Calculated properties

## orthorhombic LaB2C (Pbam, #55)
r²SCAN results
formation energy per atom: -0.47 eV atom⁻¹

## CsAgZrS3 (Cmcm)
r2SCAN+rVV10 results
rigidity modulus: 27 GPa
modulus of elasticity: 66 GPa

## orthorhombic MnTe2 (Pnnm, #58)
r²SCAN results
volume: 28.6 Å³ per atom
measured: MnTe2 (Pa-3): volume = 27.89 Å³/atom (diffraction)

## cubic Co2WAl (Fm-3m, #225)
r²SCAN results
computed band gap: 0.00 eV

## cubic Mg17Hg12 (I-43m, #217)
r²SCAN results
volume: 21.2 Å³ per atom

## rhombohedral Eu2Pd3Ag14(01-15) slab (R-3m, #166)
r²SCAN results
surface energy σ: 1.06 J/m^2

## CsGaTeS (Cc)
r²SCAN results
rigidity modulus: 5 GPa
modulus of elasticity: 14 GPa

## orthorhombic IrB (Cmcm, #63)
GGA-PBEsol results
formation energy per atom: -0.21 eV atom⁻¹